DFT results

Q: What does PBEsol give for tetragonal TlInSe2 (space group I4/mcm)?
A: The unit-cell edge length a is 7.967 angstrom, the unit cell dimension c is 6.798 angstrom, the calculated density is 7.346 g/cm^3, the ⟨d_NN⟩ is 2.811 angstrom and the average bond length from In to its 4 closest atoms is 2.617 angstrom.
Experimentally, it has a = 8.064, c = 6.833 Å (diffraction) and a density of 7.18 g/cm³ (tetragonal, single crystal, 293 K).

Q: What does PET-OMat-S (machine-learned potential) give for Hf_Zr[0] in ZrHfO4 (space group P-4m2) (24-atom supercell, referenced to the pure elements)?
A: The formation energy E_f is -0.27 eV.